With HSE06 hybrid DFT, we obtain for the (001) surface of TiSiO4 (P21) (4.8 Å film) an E_vac − E_CBM of 4.96 eV.
With HSE06@PBE, we obtain for zircon-type BTaO4(100) surface (9.3 Å thick) an E_vac − E_CBM of 3.58 eV.
Calculations on a sheet of BN (P-6m2) (2 layers) with DFT-LDA (remark: doubtful) yield an E_vac − E_CBM of 1.81 eV. As measured, BN (cubic, F-43m) has an electron affinity of -0.3 eV.
With DFT-LDA, we obtain for a 2D sheet of orthorhombic GeSe (2L) an E_vac − E_CBM of 3.74 eV. Experiment gives GeSe (Pnma) an electron affinity of 4.27 eV (ionisation energy less the band gap).
Calculations on monoclinic Ag2CO3(001) surface (9.8 Å thick) with HSE06@PBE yield an E_vac − E_CBM of 4.89 eV.
With DFT (PBEsol), we obtain for CsRbO2(100) surface (Imm2) (4.2 Å thick) an E_vac − E_CBM of 0.94 eV.
Calculations on β-Si3N4(0001) surface (4.4 Å thick) with DFT (PBE) yield an E_vac − E_CBM of 4.66 eV. As measured, Si3N4 (amorphous) has an electron affinity of 2 eV.
With r2SCAN meta-GGA, we obtain for wurtzite AlSb(11-20) surface (8.7 Å thick) an E_vac − E_CBM of 3.79 eV. Experimentally, AlSb (zincblende, F-43m) has an electron affinity of 3.6 eV (300 K).
With PBE+rVV10L, we obtain for B1 NaCl(110) surface (6.0 Å thick) an E_vac − E_CBM of 2.16 eV. In the lab, NaCl (Fm-3m) shows an electron affinity of 0.5 eV.
With HSE06@PBE, we obtain for alpha-LiFeO2-type LiInO2(100) surface (6.5 Å thick) an E_vac − E_CBM of 3.35 eV.
With WC, we obtain for a (10-11) slab of lonsdaleite (C) (4.8 Å slab, dangling bonds saturated with H) an E_vac − E_CBM of 0.81 eV.
Calculations on a sheet of α-HgI2 (P42/nmc) (3 layers) with r2SCAN+D3(BJ) yield an E_vac − E_CBM of 4.56 eV.
With r2SCAN+D4, we obtain for Ga3AsSb2(11-20) surface (P3m1) (8.6 Å thick) an E_vac − E_CBM of 3.99 eV.
Calculations on a (110) thin film of AlAs (~14 Å thick) with DFT (PBEsol) yield an E_vac − E_CBM of 4.61 eV.
With PBE+D3(BJ), we obtain for cubic CsO4Cl(110) surface (F-43m) (11.4 Å thick) (remark: doubtful: the cells may differ in a second way, such as a distortion that only some of them made, so their differences needn't come from the stated change) an E_vac − E_CBM of 1.72 eV.
Calculations on a neutral Se-on-W antisite in a sheet of WSe2 (36-atom cell) with DFT (PBEsol) yield an E_vac − E_CBM of 4.53 eV.
With HSE03, we obtain for Cd2HgS2Te(11-20) surface (P3m1) (8.6 Å thick) an E_vac − E_CBM of 4.07 eV.
With rSCAN, we obtain for Al2CO(11-20) surface (P-6m2) (8.6 Å thick) an E_vac − E_CBM of 2.58 eV.
With PW91, we obtain for 3R-CuRhO2(11-20) surface (4.6 Å thick) an E_vac − E_CBM of 4.47 eV.
With DFT (PBEsol), we obtain for a 2D sheet of SnPtSe4 (P2/m) (2L) an E_vac − E_CBM of 4.72 eV.
With DFT (PBE), we obtain for the (010) surface of SiGe (Pmm2) (5.9 Å film, hydrogen-capped) an E_vac − E_CBM of 3.20 eV.
Calculations on a 2D sheet of TlGa3Ge4Te4 (Cm) (1L) with PBE+D3(BJ) (remark: doubtful) yield an E_vac − E_CBM of 4.40 eV.
Calculations on the (11-20) surface of Zn2AsI (P3m1) (6.2 Å film) with HSE06@PBE yield an E_vac − E_CBM of 3.27 eV.
Calculations on a 2D sheet of WMoSe2Te2 (Cm) (2L) with DFT-LDA yield an E_vac − E_CBM of 4.12 eV.
Calculations on a 2D sheet of InGa5Te6 (Cm) (2L) with DFT-LDA yield an E_vac − E_CBM of 3.77 eV.
With DFT (PBEsol), we obtain for the (11-20) surface of alpha-LiAlO2 (R-3m) (5.6 Å film) an E_vac − E_CBM of 2.46 eV.
With PW91, we obtain for SnSe2(110) surface (I-42d) (17.8 Å thick) an E_vac − E_CBM of 5.06 eV. When SnSe2 (P-3m1) is measured, the electron affinity is 5.18 eV (n-type).
With DFT-LDA, we obtain for a 2D sheet of Sn2TeSe an E_vac − E_CBM of 3.74 eV.
With DFT (PBE), we obtain for MgZnO2(010) surface (Pmc21) (17.0 Å thick) an E_vac − E_CBM of 4.30 eV.
With HSE06@PBE, we obtain for Pb2MgSeTe2(110) surface (I4mm) (6.3 Å thick) an E_vac − E_CBM of 3.69 eV.
Calculations on a 2D sheet of Sn2GeSSe5 with revPBE+D3(BJ) (remark: doubtful) yield an E_vac − E_CBM of 5.27 eV.
With SCAN, we obtain for a (001) thin film of CsCl (≈14 Å thick, Cs → Tl substitution at the outermost Cs sites) an E_vac − E_CBM of 2.69 eV.